Calculated properties

[DFT (PBEsol)] ordered CdGeP0.5Sb0.5As [C2]: Debye temperature derived from elastic moduli = 253.3 K
[r2SCAN meta-GGA] GaAl2SrSi [I4mm]: cell volume per atom = 20.5 Å³ per atom
[PET-OMAD-S (machine-learned potential)] Co3PtSi4 [R3]: C44 = 78.49 GPa, Voigt-Reuss-Hill Poisson ratio ν_VRH = 0.335, vL (polycrystal) = 6.158 km s⁻¹, polycrystalline shear wave velocity = 3.066 km s⁻¹, Debye temperature derived from elastic moduli = 454.6 K
[HSE06 hybrid DFT] Ca2STe [R-3m]: theoretical bandgap = 2.19 eV
[r2SCAN meta-GGA] Al4PAs2Sb [R3m], at 6 GPa: volume strain εV = -6.895 %
[HSEsol] Pt3Mg2Cu [P-3m1]: cell volume per atom = 14.8 Å³ per atom
[PET-OMat-S (machine-learned potential)] Zn2AuTi3 [P4mm] (remark: without LO-TO splitting): highest phonon wavenumber at q = 0 (without LO–TO splitting) = 261 1/cm
[GFN1-xTB (tight binding)] ordered AlP0.8As0.2 [I-4m2]: Hill shear modulus = 36.16 GPa, VRH Young's modulus = 92.38 GPa, C11 = 125.2 GPa, C12 = 28.84 GPa, C13 = 53.43 GPa, C33 = 100.7 GPa
[DFT (PBEsol)] Cs2BaZn2Se3S [Cm] (remark: doubtful): reciprocal of the direction-averaged inverse hole effective mass = 0.714 m₀
[HSE06 hybrid DFT] Ag4SrP2 [R-3m]: cell volume per atom = 20.0 Å³ per atom
[rVV10] CaTlSeCl [R3m]: electron effective mass m* = 1.20 m₀
[rVV10] ThK2Br6 [P-31m], under uniaxial strain of -2% in the [11-20] direction: cell volume per atom = 38.6 Å³ per atom
[DFT (PBEsol)] TaCs2OCl5 [I4mm]: electron effective mass m* = 1.50 m₀
[HSE06 hybrid DFT] LaIr2 [Fd-3m]: cell volume per atom = 18.8 Å³ per atom; vs expt.: volume 18.92 Å³/atom (diffraction)
[DFT (PBEsol)] ordered ZrIn0.5Al0.5 [P4/mmm]: DOS near EF (about ±0.2 eV) = 0.725 states/eV per atom, average band velocity magnitude at EF = 4.016 10⁵ m/s, Hill shear modulus = 55.73 GPa, VRH Young's modulus = 142.5 GPa, C11 = 175.9 GPa, C12 = 72.43 GPa
[DFT-LDA] GaAuMg2S4 [I-42m]: theoretical direct band gap = 1.518 eV